Simulation summary

* NaAuH2O2 (Pm), at 8 GPa: DFT-PBEsol lattice constant a 3.577 Å, lattice constant b 3.073 Å, lattice constant c 5.322 Å, density 7.470 g/cm³, mean distance to the nearest neighbour 1.393 Å, shortest distance from O to its first shell of neighbours 0.994 Å
* Ti6CN5 (C2/m), -1% biaxial strain in the (100) plane: DFT-r2SCAN lattice constant a 5.235 Å, lattice constant b 8.936 Å, lattice constant c 5.161 Å, density 5.380 g/cm³, mean distance to the nearest neighbour 2.095 Å, shortest distance from N to its first shell of neighbours 2.102 Å
* AgAuTe (No. 63), uniaxially strained by -1.5% along [001]: DFT-PBEsol lattice constant a 4.419 Å, lattice constant b 8.599 Å, lattice constant c 7.670 Å, density 9.854 g/cm³, mean distance to the nearest neighbour 2.699 Å, shortest distance from Au to its first shell of neighbours 2.699 Å
* F6FeMnTl (No. 15): PBE+U lattice constant a 10.67 Å, lattice constant b 10.76 Å, lattice constant c 7.514 Å, β of the conventional cell 134.6 °
* GaSeTeTl (No. 156), -2.4% (0001) biaxial strain: PBE+D3(BJ) lattice constant a 3.996 Å, lattice constant c 16.86 Å, density 6.846 g/cm³, mean distance to the nearest neighbour 2.650 Å, shortest distance from Tl to its first shell of neighbours 2.623 Å, longest distance from Tl to its first shell of neighbours 2.864 Å
* Ba2LaTaO6 (R-3), +1% biaxial strain in the (0001) plane: DFT-PBE lattice constant a 6.262 Å, lattice constant c 14.79 Å, density 6.848 g/cm³, mean distance to the nearest neighbour 2.214 Å, shortest distance from O to its first shell of neighbours 2.027 Å, longest distance from O to its first shell of neighbours 2.027 Å
* Cu2PdSn (No. 11), -1% (001) biaxial strain: DFT-r2SCAN lattice constant a 4.751 Å, lattice constant b 4.406 Å, lattice constant c 5.605 Å, density 9.973 g/cm³, mean distance to the nearest neighbour 2.615 Å, shortest distance from Pd to its first shell of neighbours 2.700 Å
* CoNi3Si4 (No. 6): DFT-PBEsol lattice constant a 5.140 Å, lattice constant c 5.624 Å, density 6.158 g/cm³, mean distance to the nearest neighbour 2.256 Å, β of the conventional cell 90.12 °
* L12 Pd3Sn (Pm-3m), +0.5% uniaxial strain along [111]: DFT-PBEsol lattice constant a 3.979 Å, density 11.55 g/cm³, mean distance to the nearest neighbour 2.807 Å, shortest distance from Pd to its first shell of neighbours 2.807 Å, longest distance from Pd to its first shell of neighbours 2.819 Å, mean transverse strain -0.145 %; vs measured: unstrained Pd3Sn (Pm-3m): a = 3.978 Å (296 K, powder XRD)
* Br3Cs2I3Pb2 (No. 65), -0.75% (010) biaxial strain: DFT-PBEsol lattice constant a 12.12 Å, lattice constant b 12.62 Å, lattice constant c 5.792 Å, density 4.879 g/cm³, mean distance to the nearest neighbour 3.150 Å, shortest distance from Br to its first shell of neighbours 2.919 Å
* N5Ti4V (No. 71): DFT-PBEsol lattice constant a 2.956 Å, lattice constant b 4.183 Å, lattice constant c 14.77 Å, density 5.682 g/cm³, mean distance to the nearest neighbour 2.080 Å
* AlGaIn2O6 (No. 8), +3% (001) biaxial strain: DFT-PBE lattice constant a 13.01 Å, lattice constant b 3.335 Å, lattice constant c 6.000 Å, density 5.488 g/cm³, mean distance to the nearest neighbour 1.938 Å, shortest distance from Ga to its first shell of neighbours 1.928 Å
* In2N5Sc2Y (No. 166), uniaxially strained by +2% along [1-100]: DFT-PBEsol lattice constant a 3.342 Å, lattice constant c 39.19 Å, density 6.368 g/cm³, mean distance to the nearest neighbour 2.294 Å, shortest distance from Y to its first shell of neighbours 2.345 Å, longest distance from Y to its first shell of neighbours 2.368 Å
* AlGa6Sb7 (No. 160), uniaxially strained by +2.4% along [0001]: DFT-PBE lattice constant a 4.381 Å, lattice constant c 77.11 Å, density 5.044 g/cm³, mean distance to the nearest neighbour 2.698 Å, shortest distance from Sb to its first shell of neighbours 2.697 Å, longest distance from Sb to its first shell of neighbours 2.739 Å
* EuLiRh (No. 62): PBE+U lattice constant a 7.281 Å, lattice constant b 4.159 Å, lattice constant c 16.76 Å
* Mo6AlPt (Pm-3): DFT-PBEsol lattice constant a 4.943 Å, density 10.97 g/cm³, mean distance to the nearest neighbour 2.514 Å
* CdMn5Se (No. 123), +0.8% (001) biaxial strain: DFT-PBEsol lattice constant a 3.851 Å, lattice constant c 6.763 Å, density 7.717 g/cm³, mean distance to the nearest neighbour 2.510 Å, shortest distance from Cd to its first shell of neighbours 2.701 Å, longest distance from Cd to its first shell of neighbours 2.723 Å
* ordered Zr0.5Ti0.5O2 (No. 65), uniaxially strained by +1.5% along [001]: DFT-PBE lattice constant a 6.666 Å, lattice constant b 6.753 Å, lattice constant c 3.180 Å, density 4.712 g/cm³, mean distance to the nearest neighbour 2.009 Å, shortest distance from Ti to its first shell of neighbours 1.968 Å; vs measured: unstrained Zr0.5Ti0.5O2 (orthorhombic, Pbcn): density 5.15 g/cm³ (theoretical density from unit cell)
* B4Mo (No. 71), +1% (001) biaxial strain: DFT-PBEsol lattice constant a 2.972 Å, lattice constant b 5.002 Å, lattice constant c 5.748 Å, density 5.410 g/cm³, mean distance to the nearest neighbour 1.860 Å, shortest distance from B to its first shell of neighbours 1.775 Å; vs measured: unstrained B4Mo (P63/mmc): density 6.176 g/cm³
* Cs2MnO13V4 (No. 107): PBE+U lattice constant a 7.935 Å, lattice constant c 12.44 Å
* ordered FeS0.5Se0.5 (No. 129), +1.5% (001) biaxial strain: rev-vdW-DF2 (remark: doubtful) lattice constant a 3.654 Å, lattice constant c 10.30 Å, density 5.378 g/cm³, mean distance to the nearest neighbour 2.239 Å, shortest distance from S to its first shell of neighbours 2.178 Å, longest distance from S to its first shell of neighbours 2.178 Å
* MnNi2O12Sr7 (No. 5): PBE+U lattice constant a 9.559 Å, lattice constant b 9.705 Å, lattice constant c 6.778 Å, β of the conventional cell 92.10 °
* hexagonal B2Ti: DFT-PBEsol lattice constant a 3.019 Å, lattice constant c 3.186 Å, density 4.588 g/cm³, mean distance to the nearest neighbour 1.949 Å; vs measured: a = 3, c = 3.2 Å (hexagonal), density 4.52 g/cm³ (hexagonal, theoretical density)
* ordered Na0.6Li0.4F (No. 166), uniaxially strained by +3% along [0001]: DFT-PBEsol lattice constant a 3.073 Å, lattice constant c 39.52 Å, density 2.742 g/cm³, mean distance to the nearest neighbour 2.179 Å, shortest distance from Li to its first shell of neighbours 2.114 Å, longest distance from Li to its first shell of neighbours 2.114 Å
* Al2PSb (P3m1), -3% uniaxial strain along [11-20]: DFT-PBEsol lattice constant a 4.095 Å, lattice constant c 6.804 Å, density 3.547 g/cm³, mean distance to the nearest neighbour 2.439 Å, shortest distance from Sb to its first shell of neighbours 2.577 Å, longest distance from Sb to its first shell of neighbours 2.659 Å
* AsO8SbTa2 (No. 1): DFT-r2SCAN lattice constant a 5.194 Å, lattice constant b 5.544 Å, lattice constant c 5.629 Å, density 7.142 g/cm³, mean distance to the nearest neighbour 1.897 Å, shortest distance from O to its first shell of neighbours 1.813 Å
* GaInSSe (No. 187): PBE+D3(BJ) lattice constant a 3.806 Å, lattice constant c 16.10 Å, density 4.858 g/cm³, mean distance to the nearest neighbour 2.510 Å, shortest distance from In to its first shell of neighbours 2.612 Å, longest distance from In to its first shell of neighbours 2.778 Å
* ScIn2AlO6 (R3), +1.2% biaxial strain in the (0001) plane: DFT-PBEsol lattice constant a 5.339 Å, lattice constant c 13.91 Å, density 5.769 g/cm³, mean distance to the nearest neighbour 2.001 Å, shortest distance from In to its first shell of neighbours 2.112 Å, longest distance from In to its first shell of neighbours 2.286 Å
* gamma-CuI (No. 216): DFT-PBE lattice constant a 6.080 Å, density 5.630 g/cm³, mean distance to the nearest neighbour 2.633 Å, shortest distance from I to its first shell of neighbours 2.633 Å, longest distance from I to its first shell of neighbours 2.633 Å; vs measured: a = 6.04 Å (zincblende (B3), 298 K), density 5.63 g/cm³ (marshite)
* As4Co2Hf9 (No. 127): DFT-PBE lattice constant a 12.31 Å, lattice constant c 3.627 Å
* WMoS4 (R3m), +1% biaxial strain in the (0001) plane: PBE+D3(BJ) lattice constant a 3.185 Å, lattice constant c 35.89 Å, density 6.445 g/cm³, mean distance to the nearest neighbour 2.410 Å, shortest distance from S to its first shell of neighbours 2.406 Å, longest distance from S to its first shell of neighbours 2.414 Å
* ordered Sn0.25Ge0.75Se2 (No. 81): DFT-PBEsol lattice constant a 5.806 Å, lattice constant c 9.876 Å, density 4.829 g/cm³, mean distance to the nearest neighbour 2.389 Å